compound & symmetry & case & experiment & functional & result \\
\hline
monoclinic Ga$_5$AlN$_6$ & Cm, no. 8 & biaxially strained by +1.5% in the (001) plane & - & GFN1-xTB (tight binding) & energy relative to the unstrained cell 3.081 meV/atom; mean in-plane stress, positive in tension 2.511 GPa \\
hexagonal ZrNbN$_2$ & P$\bar{6}$m2, no. 187 & ε_[11$\bar{2}$0] = +3.6%, uniaxial & - & PET-OMat-S (machine-learned potential) & volume 12 Å³ per atom \\
cubic CsPbCl3 & Pm-3m & - & - & PBEsol & electron effective mass 0.25 electron masses \\
trigonal ordered InSe$_{0.5}$S$_{0.5}$ & P$\bar{3}$m1, no. 164 & biaxially strained by -4.5% in the (0001) plane & - & PBE+D3(BJ) & volume 26 Å³ per atom \\
Zn5S3Te2 & R3m & - & - & PBEsol+D3 & hole mass (harmonic mean over directions) 0.229 m_e \\
tetragonal HfSi$_5$N$_8$ & I$\bar{4}$, no. 82 & ε_[001] = -1.6%, uniaxial & - & PBE0@PBE & theoretical band gap 5.5 eV \\
Be$_2$SnSe$_6$O & - & 2D sheet & - & HSE06@PBE & theoretical band gap 2.3 eV \\
trigonal AuCu$_5$Sn$_6$ & P$\bar{3}$m1, no. 164 & - & - & PET-OMat-S (machine-learned potential) & elastic constant C44 36.20 GPa \\
Bi$_5$SbTe$_9$ & - & 2D sheet, in-plane strain: -1%, biaxial & - & MACE-MPA-0 (machine-learned potential) & energy relative to the unstrained cell 1.434 meV/atom; mean in-plane stress, positive in tension -0.692 N/m \\
lead sulphide & - & 2D sheet & - & rev-vdW-DF2 & electron affinity 2.8 eV \\
orthorhombic YOH & Fddd, no. 70 & - & YOH (fcc): optical gap 3.6 eV (film, direct allowed transitions, approximate value) & r2SCAN+rVV10 & theoretical band gap 2.6 eV \\
tetragonal LiCuO & I4/mmm, no. 139 & - & formation enthalpy -391.9 kJ/mol (powder, 298 K, oxide melt drop solution calorimetry) & SevenNet-l3i5 (machine-learned potential) & formation energy -1.2 eV per atom \\
trigonal Nb$_3$W$_2$Mo & P3m1, no. 156 & ε = +1.6% along [11$\bar{2}$0], all other strain components zero & - & PET-OMat-S (machine-learned potential) & energy relative to the unstrained cell 3.932 meV/atom; uniaxial stress, positive in tension 4.524 GPa \\
trigonal CaGaGeH & P3m1, no. 156 & - & volume 17.90 Å³/atom (diffraction) & PET-OMat-S (machine-learned potential) & volume 18 Å³ per atom \\
tetragonal ordered Na$_{0.5}$Li$_{0.5}$Cl & P4/mmm, no. 123 & biaxially strained by -4.5% in the (001) plane & - & B3LYP & theoretical band gap 7.4 eV \\
rhombohedral NiAgCu$_4$Al$_2$ & R3m, no. 160 & - & - & PET-OMat-S (machine-learned potential) & elastic constant C44 30.95 GPa; Poisson's ratio (Hill average) 0.389; longitudinal speed of sound in a polycrystal 4.803 km/s; transverse speed of sound in a polycrystal 2.046 km/s; elastic Debye temperature 293.1 K \\